cubic ordered InP0.5As0.5 in F-43m / GFN1-xTB (tight binding) / shear modulus (VRH average) 19.04 GPa / modulus of elasticity (Hill average) 51.63 GPa / Γ-point frequency of the computational cell's topmost phonon branch 326.5 cm-1 / ΔE vs. R3m order 0.040 meV per atom / Poisson's ratio (Voigt–Reuss–Hill average) 0.356 / Vickers hardness predicted by an empirical model 2.875 GPa
CuSiSb2 in P4/mmm / DFT-PBEsol / density of states N(E) averaged over approximately EF ± 0.2 eV 0.499 states/eV per atom
rhombohedral scandium indium aluminum oxide (ScInAl2O6) in R3, +2% (11-20) biaxial strain, out-of-plane dimension fixed / DFT-PBEsol / average in-plane stress (σxx + σyy)/2 (tensile > 0) 7.566 GPa
VWCN in Pmn21 / PET-MAD-S 1.6 (machine-learned potential) / frequency of the lowest Γ-point optical mode (negative values denote imaginary frequencies) 165.7 cm-1
monoclinic cadmium mercury telluride (CdHg5Te6) in C2, +3% (001) biaxial strain, out-of-plane dimension fixed / DFT-PBE / hole effective mass mh* harmonically averaged over directions 0.697 m_e / strain-induced change in total energy 5.810 meV per atom / average in-plane stress (σxx + σyy)/2 (tensile > 0) 0.827 GPa
orthorhombic TiSi2O6 in C222, under 2 GPa / DFT-PBEsol / V/N 15.5 Å^3/atom
orthorhombic titanium niobium silicide (TiNbSi4) in F222, under biaxial strain of -3.6% in the (010) plane / DFT-r2SCAN / V/N 13.4 Å^3/atom
tetragonal calcium strontium hafnium oxide (CaSrHf2O6) in P4/mmm / DFT-PBE (remark: doubtful) / hole effective mass mh* harmonically averaged over directions 1.227 m_e
cubic silver lithium scandium chloride (Ag2LiScCl6) in Fm-3m, under 1.5 GPa / DFT-r2SCAN / V/N 22.1 Å^3/atom
cubic MgRbF3 / DFT-r2SCAN / electron band mass 0.47 m_e
B2 AlNi in Pm-3m / DFT-r2SCAN / elastic stiffness coefficient c44 135.8 GPa / Poisson's ratio (Voigt–Reuss–Hill average) 0.295 / isotropic aggregate VP 6.894 km s⁻¹ / polycrystalline shear wave velocity 3.720 km s⁻¹ / θD^el 544.4 K [experimental value: C44 = 116.8 GPa (single crystal), Poisson's ratio = 0.31 (single crystal, aggregate average of measured single-crystal constants)]
rhombohedral Bi2Sb2S3Se3 in R3m / HSE03 / computed E_gap 0.60 eV
monoclinic ordered Ti0.5Zr0.5Te2 in P2/m, [010] axis strained uniaxially by +1.2% / rev-vdW-DF2 / V/N 28.3 Å^3/atom
SmMn2Si2 in I4/mmm, -3% biaxial strain in the (001) plane, other dimensions held / MACE-MPA-0 (machine-learned potential) / strain-induced change in total energy 22.58 meV per atom / average in-plane stress (σxx + σyy)/2 (tensile > 0) -7.988 GPa
PtNiTe2 in R3m, +1% biaxial strain in the (0001) plane / DFT-PBE / computed E_gap 0.00 eV
hcp Re in P63/mmc, +1% biaxial strain in the (11-20) plane / EAM (force field) / V/N 14.9 Å^3/atom [experimental value: unstrained Re (P63/mmc): volume = 14.71 Å³/atom (diffraction)]